r2SCAN+U gives MnTiO4 in P21/m a calculated smallest valence-to-conduction band separation at the same k-point of 2.28 eV.
HSE06 predicts that Y2GeO5 (yttrium oxyorthogermanate) in C2/c has an enthalpy of formation of -3.04 eV per atom.
r2SCAN gives MnTi2N3 in I4/mmm a maximum magnetic moment on an individual atom of 3.48 Bohr magnetons, a magnetisation μ_0M of 0.00 T, an abs((N_↑ − N_↓)/(N_↑ + N_↓)) at E_F of 0.00 % and an E(lowest non-FM order) − E(FM) of -85 meV per magnetic atom.
r2SCAN gives LiCuO2 in C2/m a shear elastic modulus of 49 GPa and an elastic modulus of 125 GPa.
r2SCAN predicts that RhNbO4 in Pca21 has a magnetic moment per atom of 0.00 μ_B/atom.
PBEsol gives La9ThAl2N5 in P4/mmm a compression modulus of 83 GPa.
r2SCAN predicts that Na4IrPt6Ga6 in Im-3m has a calculated VBM–CBM gap of 0.00 eV.
r2SCAN predicts that the TiGe2O6 (110) surface in P42/mnm has a surface energy σ of 0.91 J/m².
r2SCAN+rVV10 gives Sr6PbZr(BO3)6 in R-3 a compression modulus of 58 GPa.
r2SCAN+rVV10 predicts that Zn3TeO6 in R-3 has an enthalpy of formation of -1.51 eV per atom.
HSE06 gives CdZnTe2 in I-42d a calculated VBM–CBM gap of 1.81 eV.
an estimate of Ce³⁺'s light (PBEsol ΔSCF and a learned potential's force constants, scaled to measurement) gives delta-strontium metasilicate an estimated Ce³⁺ 5d→4f emission energy of 3.52 eV.
r2SCAN+U gives the (01-12) surface of CuBe4AlO6 in R-3m a surface energy σ of 1.35 J/m².
r2SCAN gives Hg2In30O46(O2) in P1 a magnetic moment per atom of 0.00 μ_B/atom.
r2SCAN predicts that ZrMnGe in P-62m has a compression modulus of 119 GPa.
r2SCAN predicts that the BaCu6Si2 (112) surface in Cmcm has a workfunction of 3.63 eV.